Computed values

Within r2SCAN+rVV10, CsCrCl3 [C222_1] is found to have a maximum altermagnetic splitting ΔE_max of 0.02 eV, an average AM spin splitting of 0.004 eV and an energy by which the lowest altermagnetic ordering is favored over its best non-AM competitor of 21.2 meV per magnetic atom.
Within r2SCAN+U, Th2MoO4(PO4)2 [C2/c] is found to have a heat of formation of -3.03 eV atom⁻¹.
Within hybrid DFT (HSE06), Bi2ThO4Se [P4/mmm] is found to have a calculated VBM–CBM gap of 0.78 eV.
BeGeN2 [Pna21] (start: r²SCAN) was studied in G0W0 from r2SCAN, where its minimum direct G0W0 band gap (r2SCAN starting point) equals 5.53 eV and its Eg,dir − Eg (G0W0 on r2SCAN) equals 0.00 eV. In experiments on BeGeN2 (Pmc21), the band gap is 4.9 eV (powder, diffuse reflectance).
LiMnGaF7 [Cc] was studied in r2SCAN+U, where its density equals 4.01 g/cm3 and its energy above the convex hull of competing phases equals 19 meV per atom.
BaRu2Sb2 [I4/mmm] was studied in the learned potential PET-MAD, at its own relaxed structure and not DFT's, where its volume of the structure optimised with an ML potential alone equals 24.83 Å3/atom, its formation energy from geometry optimization with a machine learning interatomic potential alone equals -0.532 eV atom⁻¹ and its E_hull (ML potential only, no DFT relaxation) equals 52 meV per atom.
Within r2SCAN+U, ZnMn3O4 [P6_3mc] is found to have a heat of formation of -1.89 eV atom⁻¹.
Within DFT (PBE), Ho5Tl3 [P63/mcm] is found to have a heat of formation of -0.30 eV atom⁻¹.